Comparing methods with experiment: lattice constant a

Zn4P6N12O (I-43m)
- calculated, r2SCAN: 8.016 Å
- expt.: 8.242 Å

Sr3Co2O4Cl2 (I4/mmm)
- calculated, r2SCAN: 3.924 Å
- expt.: 4.007 Å (298 K)

CrFeCoGa (F-43m)
- calculated, PBEsol: 5.632 Å
- expt.: 5.79 Å (polycrystal, 295 K, X-ray diffraction)

TlHg3 (Pm-3m)
- calculated, r2SCAN: 4.793 Å
- expt.: 4.66 Å (L1_2)